DFT results

CuLi5O4 [C2/m, monoclinic], -0.5% biaxial strain in the (100) plane | PBEsol | lowest optical phonon at the zone centre (negative if imaginary) 244.2 cm⁻¹
AlKSeTe [I212121, orthorhombic], +2.4% uniaxial strain along [010] | mBEEF | calculated smallest direct gap 3.311 eV
MgCdO2 [P4/mmm, tetragonal] | HSE06 (remark: without LO-TO splitting) | top optical phonon 509 cm⁻¹
GaIn3As4 [P-4m2, tetragonal] | PET-OMAD-S (machine-learned potential) (remark: without LO-TO splitting) | top optical phonon 237 cm⁻¹
Co2LaSb2 [Fmmm, orthorhombic] | WC | net moment 0.35 μB per atom
ZnMgO2 [R3m, rhombohedral], -3% uniaxial strain along [11-20] | HSE06 | calculated smallest direct gap 3.330 eV [measured: ZnMgO2 (alloy, P63mc): band gap 4.5 eV (film)]
CdKP [P63/mmc, hexagonal] | vdW-DF (remark: without LO-TO splitting) | top optical phonon 246 cm⁻¹
Sn6SiO8 [F-43m, cubic] | r2SCAN | lattice constant a 10.36 Å | density 5.189 g/cm³ | mean distance to the nearest neighbour 1.938 Å | mean distance from Sn to its 2 nearest neighbours 2.081 Å
Ir3CoSb4S4 [R3, rhombohedral] | PBEsol | elastic Debye temperature 391.4 K
ZrRuNiMg [F-43m], on the lattice of ZrRuNiIn | WC (remark: doubtful) | largest spin moment on one atom 0.000 μB
RuNb2 [P-3m1, trigonal] | HISS | calculated band gap 0.00 eV
SO2 [Aea2, orthorhombic] | HSE06+D3(BJ) (remark: without LO-TO splitting) | top optical phonon 1377 cm⁻¹ [measured: highest zone-centre phonon 1322 cm⁻¹ (infrared absorption)]
AlBiO3 [P4mm, tetragonal], at 10 GPa | PBEsol+D3(BJ) | volume 10.1 Å³ per atom
AgLiAt2 [P3m1, trigonal] | HSE06 | lattice constant a 4.767 Å | lattice constant c 7.700 Å | density 5.860 g/cm³ | mean distance to the nearest neighbour 2.895 Å | mean distance from Ag to its 4 nearest neighbours 2.941 Å
Zn2GaGe [R3m, rhombohedral] | r2SCAN+SOC | volume 17.9 Å³ per atom
InCuIrZr [F-43m, cubic] | BEEF-vdW (remark: without LO-TO splitting) | top optical phonon 179 cm⁻¹
PtBaSb2 [P2/m, monoclinic] | r2SCAN | mean distance from the Sb site to its 3 nearest neighbours 2.783 Å
RuVGe [P-6m2, hexagonal] | HSE06 | elastic Debye temperature 396.1 K
AgCuBeGeS4 [I-4, tetragonal] | PBEsol | mean electron mass 0.15 electron masses
In4CdAs4S [R3m, rhombohedral] | r2SCAN | density 5.367 g/cm³ | mean distance to the nearest neighbour 2.601 Å | lattice constant a 4.296 Å | lattice constant c 52.46 Å | mean distance from the As site to its 4 nearest neighbours 2.634 Å
In2Al3N5 [R3m], +2% biaxial strain in the (0001) plane, other dimensions held | PBEsol | calculated band gap 0.95 eV
SnMgPb2Te4 [P2/m, monoclinic] | PBEsol | bulk modulus 46 GPa
Zn2Hg2CdSe5 [I-4m2, tetragonal] | HSE06 | calculated smallest direct gap 0.954 eV
InCuMg [F-43m, cubic] | r2SCAN | energy of formation -0.09 eV per atom